Compound, Symmetry, Theory, Computed energy band gap [eV], experimental value
orthorhombic ScNbO4, "Cmcm, no. 63", HSE06 hybrid DFT, 3.80, "ScNbO4 (monoclinic wolframite-type, P2/c): band gap 4.8 eV (powder, UV-vis diffuse reflectance)"
rhombohedral ScSbTe3, "R3m, no. 160", HSE06 hybrid DFT, 0.95, -
In5SnSb3Te, P1, HSE06 hybrid DFT, 0.31, -
CuPt-ordered InGaP2, -, HSE06+D3, 1.68, "band gap 1.85 eV (CuPt-ordered, 298 K, ordered alloy, smallest gap observed)"
rhombohedral CaAg2(CO3)2, "R-3, no. 148", HSE06 hybrid DFT, 3.31, -
GeSi2O6, C2, r2SCAN meta-GGA, 5.58, -
monoclinic Al2Se2S, "Cc, no. 9", r2SCAN meta-GGA, 3.24, -
orthorhombic RaTeO4, "Pbcn, no. 60", r2SCAN meta-GGA, 2.87, -